Simulation summary

r²SCAN gives Ba1 Se3 Y2 [C2/m] a calculated band gap of 0.00 eV.
r²SCAN+SOC predicts that As1 Ba2 Ga1 Pt6(11-20) [R-3m] (10.0 Å thin film) has a density of states within about 0.2 eV of the Fermi level of 0.472 states/eV per atom.
HSE06 predicts that Pd1 Pt1 Zr6 [I4/mmm] has a density of states within about 0.2 eV of the Fermi level of 0.631 states/eV per atom.
PBEsol predicts that the (110) surface of TaMoO4 [I41md] (9.7 Å film) has a work function of 5.04 eV.
PBEsol gives epsilon-indium(III) sulfide(10-10) (3.8 Å thin film) a surface energy of 0.24 J/m2.
Measurements on LaSi (Pnma) find a volume of 25.16 Å³/atom (diffraction). PET-MAD-S 1.6 (machine-learned potential) gives lanthanum monosilicide (LaSi) [P2_1/m] a volume of 25.5 Å³/atom.
rVV10 predicts that Sn substituting for Te (Sn_Te) in CdI2-type titanium ditelluride (1-in-18 replacement) has a substitution energy of 1.51 eV.
HSE06 gives the (11-20) surface of SrHOCl [P63mc] (10.3 Å film) a calculated smallest direct gap of 5.762 eV.
PBEsol predicts that a neutral Pd-on-Pt antisite in Ba4PtPd2 [I-42d] (28-atom cell, from the pure elements) has a formation energy of 0.48 eV.
rev-vdW-DF2 gives Tl5InS4 [C2/m] a hole mass (harmonic mean over directions) of 0.600 m_e.
In experiments on VMoO5 (P4/n), the ordered moment is 0.41 μB (for V, 2 K, neutron powder diffraction). rVV10 predicts that vanadyl molybdate (VMoO5) [P4/n] has a density of states within about 0.4 eV of the Fermi level of 0.123 states/eV per atom, a spin polarisation near the Fermi level of 44.84 % and a largest spin moment on one atom of 0.643 μB.
PBEsol predicts that Ni substituting for In in zinc-blende InP [F-43m] (1 in 16) (remark: doubtful: the moment doesn't fit the electron count, so bands are partly filled on this k-mesh) has a net spin moment of the cell of 1.692 μB and a largest spin moment on one atom of 0.681 μB.
r²SCAN gives Ag1 Zn6 Zr2(10-10) [P6/mmm] (13.1 Å thin film) a surface energy of 1.74 J/m2.
PBEsol gives Ta2 Zr1(10-10) [P6_3/mmc] (14.4 Å thin film) a surface energy of 2.22 J/m2.
LDA gives Hg1 I1 Sb1 Te1(010) [Cm] (4.2 Å thin film) an ionization potential of 5.41 eV.
rVV10 gives a two-dimensional crystal of Bi2 S3 Sb2 Se3 [Pmc2_1] (1-layer slab) (remark: doubtful) an ionization potential of 5.79 eV.
SG4 gives a neutral N vacancy (site 4 of 5) in InGa5N5As [Cm] (36-atom cell, from the pure elements) (remark: doubtful: it includes the strain energy of another functional's geometry) a formation energy of 1.27 eV.
r²SCAN gives Au1 Cu5 Pt2 [I4/mmm] a lattice constant a of 5.465 Å and a lattice constant c of 7.128 Å.
HISS gives F6 Li1 V1(100) [C2/m] (11.3 Å thin film) a calculated band gap of 5.48 eV.
PBEsol+DMFT gives neutral Ni on the S site (Ni_S) (next to 4 Co) in Co4 Ni1 S8 V1 [R3m] (28-atom simulation cell) a largest lasting moment of a d shell in the paramagnet of 1.331 μB and a largest instantaneous moment of a d shell of 1.796 μB.
HSE06 gives a two-dimensional crystal of Ge1 Mn1 Te3 [R-3] (2 layers thick) a calculated band gap of 0.00 eV.
AM05 gives Pt substituting for Si (Pt_Si) (site 4 of 5) in 15R-silicon carbide (1-in-35 replacement) (remark: doubtful: it includes the strain energy of another functional's geometry) a substitution energy of 5.17 eV.
In experiments on Pb0.5Sr0.5TiO3 (alloy), the optical gap is 3.55 eV (film). PBEsol predicts that neutral Ti on the Sr site (Ti_Sr) in O6 Pb1 Sr1 Ti2 [C2/m] (40-atom simulation cell) (remark: doubtful: it relaxed to a cell whose proportions differ from the given one's by over 8%) has a calculated widest gap near the Fermi level of 2.362 eV and a calculated gap between filled and empty levels of 0.000 eV.
HSE06 predicts that a (001) thin film of In1 Pd1 (approx. thickness 10 Å, Al instead of the outermost In) has a calculated band gap of 0.00 eV.
MACE-MPA-0 (machine-learned potential) gives Ge1 Pt4 Si1 Zn2 [Pm] an energy of mixing from Pt2ZnSi and Pt2ZnGe in the P21/m structure of 9.185 meV/atom.
r²SCAN gives a (001) film of Sc3GeS2 (about 11 Å thick ({110} on the underlying cubic axes), with Ga for the outermost Sc) a calculated band gap of 0.00 eV.
Experimentally, SrNbO3 (Pnma) has a volume of 13.07 Å³/atom (diffraction). PBEsol gives SrNbO3 [Pnma] a volume of 12.9 Å³/atom.
HSE06 predicts that Au2 I4 Rb1 Tl1 [I222] has a calculated smallest direct gap of 3.549 eV.
r²SCAN+rVV10 predicts that Fe substituting for Pt (Fe_Pt) in Cu1 Pt1 Ta1 Zn1 [F-43m] (1-in-8 replacement) has a substitution energy of 1.99 eV.
PBEsol predicts that Fe1 Ga1 Nb1 Ni1 [I-4m2] has a density of states within about 0.4 eV of the Fermi level of 0.694 states/eV per atom.
HSE06 gives Sr substituting for Hf (Sr_Hf) in hafnium germanate (HfGeO4) [I4_1/a] (1-in-4 replacement) (remark: doubtful: the cell isn't fully relaxed) a calculated widest gap near the Fermi level of 4.462 eV, a calculated gap between filled and empty levels of 0.535 eV, a net spin moment of the cell of 2 μB and a largest spin moment on one atom of 0.391 μB.
When HgS (F-43m) is measured, the optical gap is 0.54 eV (film, absorption edge from transmission and reflection). HSE06 gives Te substituting for Hg (Te_Hg) in beta-mercury sulfide (1-in-16 replacement) (remark: doubtful) a calculated widest gap near the Fermi level of 0.439 eV.